Bi2S3 (R-3c); r²SCAN+D4; volume: 27.4 Å³ per atom [experimental value: Bi2S3 (Pnma): volume = 25.11 Å³/atom (diffraction)]
BaSe2O5 (C2/c); SevenNet-l3i5+D3(BJ) (machine-learned potential); volume: 16.6 Å³ per atom
Co2CuAl3 (P4/mmm); MACE-MPA-0 (machine-learned potential); volume: 12.0 Å³ per atom
Ag2V3S6Se (P-62m); r2SCAN; volume: 17.2 Å³ per atom
TiNiGe half-Heusler; SevenNet-0 (machine-learned potential); volume: 15.3 Å³ per atom
SrZnBiF (P4/nmm); SevenNet-0 (machine-learned potential); volume: 24.0 Å³ per atom
Ta5Ti3Si8 (Cm); HSE12s+SOC; volume: 14.8 Å³ per atom
Y3Ge2Si2 (P-1); PBEsol; volume: 20.5 Å³ per atom